Calculated properties

Formula	Space group	Theory	Wavenumber of the lowest-lying optical phonon at the Brillouin zone centre (negative if imaginary) [cm-1]	Mean high-frequency relative permittivity	experiment
CeO₂	No. 136	r²SCAN	64.96	5.682	CeO2 (Fm-3m): electronic permittivity 5.31 (single crystal, transmissivity and reflectivity)